Computed values

As measured, bulk LaOBiS2 (tetragonal layered, CeOBiS2 type, P4/nmm) has a band gap of 1.0 eV (powder, diffuse reflectance).
Task: estimate the PBE+D3 result for a nanosheet of tetragonal LaOBiS$_2$ (thickness 1 layer).
Answer: computed band gap 0.92 eV

Q: What does SCAN give for Pt$_2$Si (P31m)?
A: The density of states within about 0.4 eV of the Fermi level is 0.182 states/eV per atom.

Q: What does DFT (LDA) give for a nanosheet of 3R-NbS$_2$ (R3m) (2-layer slab)?
A: The work function is 6.36 eV.

In experiments on CoSi2 (Fm-3m), the work function is 4.62 eV (polycrystal).
Task: estimate the DFT-PBEsol result for the (111) face of fluorite-type CoSi$_2$ (Fm$\bar{3}$m) (film thickness 12.3 Å).
Answer: work function 5.05 eV